Calculations on PdCsBr3 (C2/m, monoclinic) (+4.5% isotropic strain within the (100) plane) with optB88-vdW yield a volume per atom of 37.1 Å3/atom.

Calculations on Zn2MgSSe2 (I-4m2, tetragonal) with BEEF-vdW yield a volume per atom of 23.8 Å3/atom.

With PBEsol, we obtain for PdAg5 (Cmmm) (+0.8% biaxial strain in the (100) plane) a lowest ω_opt(Γ) (< 0 if imaginary) of 100.5 1/cm.

In the lab, MgCu2SiS4 (Pmn21) shows a = 7.563, b = 6.448, c = 6.179 Å (single crystal, single-crystal X-ray diffraction, on the paper's own axes). In the lab, unstrained MgCu2SiS4 (orthorhombic, Pmn21) shows a density of 3.392 g/cm³ (from X-ray cell). Calculations on MgCu2SiS4 (Pmn21) (+0.5% biaxial strain in the (001) plane) with r2SCAN yield an a-axis length of 7.581 Å, a lattice constant b of 6.438 Å, a c of 6.148 Å, a ρ of 3.406 g/cm3, a mean nearest-neighbor separation of 2.218 Å and a d_min(Cu–first shell) of 2.290 Å.